DFT results

DFT (LDA) gives CaPd₂Ge₂ (calcium palladium germanide) (I4/mmm) (on the lattice of CaCo2Ge2) a calculated band gap of 0.00 eV. In the lab, unstrained CaPd2Ge2 (I4/mmm) shows a band gap of 0 eV (a metal, no gap).
AM05 predicts that Hf₃Ni₂Si₃ (hafnium nickel silicide) (Cmcm) (+2% biaxial strain in the (001) plane) has a density of states N(E) averaged over approximately EF ± 0.4 eV of 0.485 states/eV per atom.
GLLB-SC gives CsKH₆SnO₆ (R3) (+2% biaxial strain in the (0001) plane) (remark: doubtful) a directionally averaged hole effective mass (harmonic mean) of 3.106 m₀.
DFT-PBEsol gives a 2D sheet of VTe₂ (vanadium telluride) a maximum site-projected spin moment of 0.958 μ_B.
DFT-PBEsol gives La₂RuScO₆ (lanthanum ruthenium scandium oxide) (P4/mmm) a formation enthalpy of -2.75 eV/atom.
rSCAN predicts that L10 FeNi (P4/mmm) (-1% biaxial strain in the (001) plane) has a V/N of 11.0 Å3/atom. As measured, unstrained FeNi (P4/mmm) has a volume of 11.49 Å³/atom (diffraction).
DFT (LDA) predicts that MoWO₅ (molybdenum tungsten oxide) (I4mm) has a calculated band gap of 0.00 eV.
r²SCAN+D3(BJ)-ATM predicts that Al₅GaP₆ (aluminum gallium phosphide) (P31m) (-0.8% biaxial strain in the (0001) plane) has a calculated minimum direct energy gap of 2.376 eV.
DFT-PBEsol predicts that the Ti-Ni-Al compound Ti₃Ni₃Al₂ (Pm) has a formation enthalpy of -0.42 eV/atom.
DFT-PBEsol predicts that ScCdInO4 (R3m) (-2% biaxial strain in the (11-20) plane) (remark: doubtful) has a directionally averaged hole effective mass (harmonic mean) of 1.637 m₀.
PET-OMat-S (machine-learned potential) gives Ga₅InP₄As₂ (Cm) a formation enthalpy of -0.34 eV/atom.
DFT (LDA) gives Sc₆NiTe₂ (scandium nickel telluride) (P6̄2m) a V/N of 20.2 Å3/atom.
GFN1-xTB (tight binding) predicts that Ge₃Si₁₁ (Imm2) (+3% uniaxial strain along [100], other dimensions held) (remark: doubtful: the gap is so narrow that the bands may be inverted) has a me* of 0.38 m₀.
DFT (LDA) gives anatase HfO₂ (I4₁/amd) (remark: without LO-TO splitting) a highest Γ-point phonon frequency of 671 cm^-1. Experimentally, HfO2 (monoclinic, P21/c) has a highest zone-centre phonon of 774 cm⁻¹ (highest Raman-active mode, Raman spectroscopy).
DFT-PBEsol predicts that HfSnO4 (Cmmm) (+3% biaxial strain in the (001) plane, other dimensions held) has a calculated minimum direct energy gap of 1.884 eV.
rev-vdW-DF2 gives WMoS4 (Pmma) a directionally averaged hole effective mass (harmonic mean) of 0.749 m₀.
rVV10 gives HgSn₂ZnSe₄ (mercury tin zinc selenide) (P4/nmm) a V/N of 28.2 Å3/atom.
DFT (r2SCAN) predicts that Mo2CuNiAl8 (P4/mmm) (-2.4% biaxial strain in the (100) plane) has a V/N of 16.9 Å3/atom.
DFT (LDA) predicts that Ni₂GeSi (Pmm2) has a density of states N(E) averaged over approximately EF ± 0.2 eV of 0.322 states/eV per atom and a ⟨vF⟩ of 5.740 10⁵ m/s.
PBE+D3(BJ) gives BiSbTe3 (R3m) (-3% uniaxial strain along [11-20]) a V/N of 32.1 Å3/atom.
DFT-PBEsol gives TiTaO₄ (titanium tantalum oxide) (P4̄2₁m) a V/N of 11.2 Å3/atom.
PBE+rVV10L predicts that MgLa₂O₄ (magnesium lanthanum oxide) (I4/mmm) (+0.8% uniaxial strain along [110]) has a calculated minimum direct energy gap of 2.547 eV.
DFT-PBEsol predicts that Sr2TiTaO6 (P4/mmm) (+1.5% biaxial strain in the (001) plane) has an out-of-plane strain ε⊥ for the (001) orientation of -0.750 %.
DFT-PBEsol predicts that PVO₄ (I4₁/a) (remark: doubtful; without LO-TO splitting) has a highest Γ-point phonon frequency of 904 cm^-1.
DFT-PBEsol predicts that the Lu-Pd-Ga compound LuPdGa₂ (Cmmm) has a density of states N(E) averaged over approximately EF ± 0.2 eV of 0.507 states/eV per atom.
PET-MAD-S 1.6+D3(BJ) (machine-learned potential) predicts that Hf₃S₄Se₂ (P3̄m1) (P-3m1 order with 33% unlike pairs) has a V/N of 23.3 Å3/atom.
WC predicts that InGaP₂ (indium gallium phosphide) (P4̄m2) has a directionally averaged hole effective mass (harmonic mean) of 0.158 m₀.
DFT (r2SCAN) predicts that PdNiGeSi (Pm) (+1.6% uniaxial strain along [100]) has a calculated band gap of 0.00 eV.
revPBE+D3(BJ) gives In₃GaAlP₅ (indium gallium aluminum phosphide) (Cm) a me* of 0.09 m₀.
DFT-PBE predicts that Ba₂ZrHfO₆ (barium zirconium hafnium oxide) (P4/mmm) has a formation enthalpy of -3.36 eV/atom.
SevenNet-l3i5 (machine-learned potential) predicts that KHgAs (potassium mercury arsenide) (P6₃/mmc) has a formation enthalpy of -0.38 eV/atom.
MACE-MPA-0 (machine-learned potential) gives Hf₂TiTaN₄ (hafnium titanium tantalum nitride) (P2/m) an incompressibility of 282 GPa.